First-principles data

At the BEEF-vdW level, monoclinic Mn2Al3Si3O14H3 (space group P21/m) shows a lattice constant a of 8.765 Å, a lattice constant b of 5.827 Å, a lattice constant c of 9.820 Å and a cell angle β of 109.28 degrees.
At the r2SCAN0 level, orthorhombic ZnGdCsTe3 (space group Cmcm) shows a lattice constant a of 4.458 Å, a lattice constant b of 17.009 Å and a lattice constant c of 11.832 Å. In experiments on ZnGdCsTe3 (Cmcm), a = 4.416, b = 16.715, c = 11.699 Å (153 K, X-ray diffraction, on the paper's own axes).